First-principles data

With r2SCAN+D3(BJ)-ATM, we obtain for Al$_{11}$MgN$_{8}$As$_{4}$ [P3m1, trigonal] (middle pair) a density of electronic states g(E) within roughly 0.4 eV on either side of the Fermi level of 0.080 states/eV per atom and a binding energy E$_{b}$ of the defect pair (negative for attraction) of 0.836 eV.
Calculations on a lead-on-gallium substitution (next to 3 N) in AlGaNAs [Cm, monoclinic] (1 in 9) with r²SCAN yield a substitutional energy of 1.9 eV.
Calculations on LaCsTe$_{2}$(11$\bar{2}$0) [R3m, rhombohedral] (4.7 Å film) with HISS yield a conduction band minimum below the vacuum level of 2.3 eV.
With rev-vdW-DF2, we obtain for SnTiHf$_{2}$S$_{6}$Se$_{2}$ [Cm, monoclinic] a cell volume per atom of 22 A^3/atom.
Calculations on an antimony-on-sulfur substitution (next to 3 Cd and 1 Mg) in CdMgSSe [P3m1, trigonal] (1 in 8) with r²SCAN yield a cell parameter a of 4.202 Å, a c lattice constant of 13.79 Å, a ⟨d$_{NN}$⟩ (dopant site, 4-fold coordination) of 2.756 Å and a relative change in volume per atom of 2.143 %.
With HISS, we obtain for CdPb$_{2}$S$_{3}$ [Imm2, orthorhombic] a calculated band gap of 1.6 eV.
Calculations on a cerium-on-titanium substitution in tetragonal TiSrO$_{3}$ (1 in 8) with HSE06 yield a calculated maximum gap around the Fermi energy of 3.495 eV and a calculated energy of the lowest unoccupied state relative to the highest occupied state of 3.495 eV. Measurements on undoped TiSrO3 (I4/mcm) find a band gap of 3.2 eV (single crystal, 4.2 K, spectroscopic ellipsometry).
Calculations on a neutral sulfur-on-molybdenum antisite defect (next to 4 S and 2 Se) in Mo$_{3}$Nb$_{2}$S$_{7}$Se$_{3}$ [Cm, monoclinic] (45-atom cell) with HSEsol yield a density of electronic states g(E) within roughly 0.4 eV on either side of the Fermi level of 0.253 states/eV per atom.